Ga2InN3 in Cm, #8, uniaxially strained by -1% along [010]; PET-MAD-S 1.6 (machine-learned potential); total energy per atom referenced to zero strain: 0.876 meV atom⁻¹; stress along the uniaxial loading direction (positive for tension): -2.292 GPa
Hf2SnGeO8 in Immm, at 10 GPa; r2SCAN (remark: without LO-TO splitting); highest Γ-point phonon frequency: 854 cm^-1
IrCu in P-6m2; PBE (remark: doubtful); free-carrier plasma energy in the c direction: 3.972 eV
L10 NiPd; PBEsol; mean atomic volume: 12.7 A^3/atom
antifluorite dimagnesium carbide; GW (G0W0@PBE); calculated bandgap energy: 1.23 eV
ordered Sc0.4In0.2Ga0.4N in R3m, #160; LAK (remark: doubtful: it includes the strain energy of another functional's geometry); ΔEf: -0.85 eV atom⁻¹
Mo2N (dimolybdenum nitride) in I41/amd, #141, biaxial ε∥ = +3%, (001) plane; PBE; calculated bandgap energy: 0.00 eV; vs experimental value: unstrained Mo2N (phase not stated): band gap = 0 eV (a metal, no gap)
MgCl2 in Fm-3m; PBE+D3(BJ); static εr: 23.6
Ni2In3 in P-3m1, +2% biaxial strain in the (0001) plane; r²SCAN+rVV10; near-Fermi-level density of states (DOS, window half-width ≈ 0.2 eV): 0.358 states/eV per atom
AsB2N in P-4m2, #115; PW91 (remark: without LO-TO splitting); highest Γ-point phonon frequency: 839 cm^-1
NiSi (nickel monosilicide) in Pmmn, #59, uniaxially strained by -0.75% along [100]; LDA; calculated bandgap energy: 0.00 eV; vs experimental value: unstrained NiSi (Pnma): band gap = 0 eV (a metal, no gap)
MoSi2-type CuHf2, in the Hf2Pd lattice; PBEsol (remark: without LO-TO splitting); highest Γ-point phonon frequency: 157 cm^-1
FeB4 in Pnnm, -2.4% biaxial strain in the (100) plane, other dimensions held; LDA; near-Fermi-level density of states (DOS, window half-width ≈ 0.2 eV): 0.310 states/eV per atom; total energy per atom referenced to zero strain: 20.98 meV atom⁻¹; average in-plane stress (tensile positive): -21.66 GPa
C2Ge2PbSi3 in Cmm2, #35; r2SCAN; mean atomic volume: 16.9 A^3/atom
GaPO4 (gallium orthophosphate) in I-4, #82, uniaxially strained by +2.4% along [110]; LDA; CBM effective mass: 1.09 m_e
BiInLi2S4 in C2/m, #12; PBEsol; hole effective mass (harmonic mean over directions): 0.541 m_e
hexagonal diamond tin; PBE; lowest ω_opt(Γ) (< 0 if imaginary): 28.53 cm^-1
AgScSe2 in I41/amd; PBE; density: 5.684 g/cm³; mean nearest-neighbor separation: 2.717 Å; a: 5.482 Å; c: 12.09 Å; shortest interatomic distance involving Ag: 2.759 Å; vs experimental value: AgScSe2 (orthorhombic, AgErSe2 type, P212121): density = 5.33 g/cm³ (X-ray density)
CoI4K2 in P21/m, #11, biaxial ε∥ = -0.8%, (001) plane; PBEsol; a: 7.474 Å; lattice parameter b: 7.849 Å; c: 9.775 Å; density: 3.949 g/cm³; mean nearest-neighbor separation: 2.812 Å; d_min(Co–first shell): 2.533 Å
ordered GeS0.25Se0.75 in Pmmm, #47; PBEsol; mean atomic volume: 20.9 A^3/atom
ordered SnS1.25Te0.25Se0.5 in Cm, #8; PBE (remark: doubtful: the gap is so narrow that the bands may be crossed or inverted); calculated bandgap energy: 0.13 eV
NbO4Zr in Pmn21, #31; PBEsol; ΔEf: -3.02 eV atom⁻¹
AlInMgO4 in R3m, #160, uniaxially strained by -1% along [1-100]; SevenNet-0 (machine-learned potential); total energy per atom referenced to zero strain: 0.534 meV atom⁻¹; stress along the uniaxial loading direction (positive for tension): -1.467 GPa
CoMnO6Y2 in P-6m2, #187, biaxial ε∥ = +1%, (11-20) plane; PBEsol (remark: not the ground state); mean atomic volume: 12.1 A^3/atom